Simulation summary

When orthorhombic Sn2Ca in Cmcm is calculated with DFT (LDA) (remark: without LO-TO splitting), the top zone-centre optical mode is 207 cm^-1.
When rhombohedral ZnHg3SnS5 in R3m is calculated with DFT-HSE06, the mean atomic volume is 26.1 Å³ per atom.
When orthorhombic BiBa2KO5 in Immm (-1% biaxial strain in the (010) plane) is calculated with HSE06+BSE, the lowest direct exciton binding energy is 0.938 eV.
When trigonal VMgCaI6 in P312 (+1% biaxial strain in the (0001) plane) is calculated with MACE-MPA-0+D3(BJ) (machine-learned potential) (remark: without LO-TO splitting), the top zone-centre optical mode is 231 cm^-1.
We ran DFT (LDA) on K2HgSe2 in I4/mmm (remark: doubtful: it includes the strain energy of another functional's geometry) and found that its formation enthalpy is -0.82 eV atom⁻¹.
We ran DFT-HSE06 on tetragonal SnMgAu2Sr in I-4m2 (on the lattice of SrAu2ZnSn) and found that its average DOS within approximately ±0.2 eV of the Fermi level is 0.427 states/eV per atom.
When cubic GaCo2Ge in Fm-3m (+4.5% biaxial strain in the (001) plane, other dimensions held) is calculated with DFT-PBEsol, the frequency of the lowest Γ-point optical mode (negative values denote imaginary frequencies) is 126.7 cm^-1.
We ran r2SCAN+SOC on hexagonal InAg3Au2 in P-6m2 (remark: doubtful: it includes the strain energy of another functional's geometry) and found that its formation enthalpy is 0.00 eV atom⁻¹.
When trigonal Cd5MgSe4Te2 in P31m (on the lattice of MgZn5Se4Te2) is calculated with DFT-HSE06, the calculated energy gap is 2.00 eV.
We ran PBEsol+DMFT on cubic WNb in Fd-3m and found that its maximum long-time d-shell magnetic moment in the paramagnetic phase is 0.073 μB, its largest instantaneous d-electron local moment is 1.711 μB and its ratio of the quasiparticle effective mass to the band mass is 1.052.
When Ba2Cu3AgO4 in C2/m (+2% uniaxial strain along [010]) is calculated with r2SCAN+rVV10, the mean atomic volume is 16.9 Å³ per atom.
When CaY2Au3 in P4/mmm is calculated with DFT-HSE06, the mean atomic volume is 23.6 Å³ per atom.
We ran MACE-MPA-0 (machine-learned potential) on Hf2PtNiGe2 in R3m (on the lattice of Ti2PtNiGe2) and found that its frequency of the lowest Γ-point optical mode (negative values denote imaginary frequencies) is 86.04 cm^-1.
We ran HISS on tetragonal SnFr2Cl4 in I4/mmm and found that its Debye temperature from elastic constants is 127.5 K.
We ran DFT-HSE06 on orthorhombic ordered Sn0.125Ge0.625Si0.25 in Cmm2 (+1.5% biaxial strain in the (001) plane) and found that its calculated minimum direct band gap is 0.448 eV, its strain-induced change in total energy is 4.441 meV atom⁻¹ and its mean in-plane stress (negative in compression) is 1.972 GPa.
We ran DD-r2SCANH on Al6P5As in C222 (+2.4% uniaxial strain along [010]) and found that its calculated energy gap is 2.31 eV.
As measured, unstrained GeTe (R3m) has a = 4.162, c = 10.672 Å (polycrystal, 295 K, XRD) and a density of 6.2 g/cm³ (approximate). We ran DFT-r2SCAN on alpha-GeTe (-0.5% biaxial strain in the (0001) plane) and found that its a-axis length is 4.166 Å, its unit cell dimension c is 11.12 Å, its crystal density is 5.966 g/cc, its mean NN distance is 2.807 Å, its d_min(Te–first shell) is 2.807 Å and its largest Te–ligand distance in the first coordination shell is 3.301 Å.
When orthorhombic MgSe in Pmmn is calculated with SCAN+rVV10, the mean atomic volume is 27.6 Å³ per atom.
In experiments on MgPt3 (P4/mmm), the volume is 14.00 Å³/atom (diffraction). We ran PET-MAD-S 1.6 (machine-learned potential) on cubic MgPt3 in Pm-3m and found that its mean atomic volume is 15.2 Å³ per atom.
When rhombohedral Hg3BeTe3S in R3m is calculated with SOGGA, the mean atomic volume is 28.2 Å³ per atom.
When monoclinic Hf2SnS2Se4 in C2 is calculated with HSE06+D3(BJ) (remark: without LO-TO splitting), the top zone-centre optical mode is 309 cm^-1.
When monoclinic InCuMg2Se4 in Cm is calculated with optB88-vdW, the formation enthalpy is -0.87 eV atom⁻¹.
When rhombohedral GaInPSb in R3m (+3.6% uniaxial strain along [0001]) is calculated with DFT-HSE06, the calculated energy gap is 0.00 eV.
When hexagonal MgMo4GeC2 in P-6m2 is calculated with DFT-r2SCAN, the phonon-limited basal-plane resistivity at room temperature is 25.33 micro-ohm cm, the phonon-induced electrical resistivity in the c direction at room temperature is 335.8 micro-ohm cm, the λ_e-ph is 0.629 and the mean free path l_e of conduction electrons at room temperature is 3.586 nm.